Calculated properties

NaO3 (Imm2, no. 44), pH: 14 by a Pourbaix diagram (r2SCAN, with tabulated energies of ions and oxides) → ΔG_pbx (pH 14, 1.23 V) 0.36 eV/atom, mole fraction of constituent elements other than O and H leached or evolved as gas at 1.23 V, pH 14 100 %, volume of oxygen-bearing solid decomposition products relative to the original volume at 1.23 V and pH 14 0.0
Ba6Ni2O9 (I4/m, no. 87), pH: 14 by a Pourbaix diagram (r2SCAN+U, with tabulated energies of ions and oxides) → ΔG_pbx (pH 14, 1.23 V) 0.51 eV/atom, mole fraction of constituent elements other than O and H leached or evolved as gas at 1.23 V, pH 14 100 %, volume of oxygen-bearing solid decomposition products relative to the original volume at 1.23 V and pH 14 0.0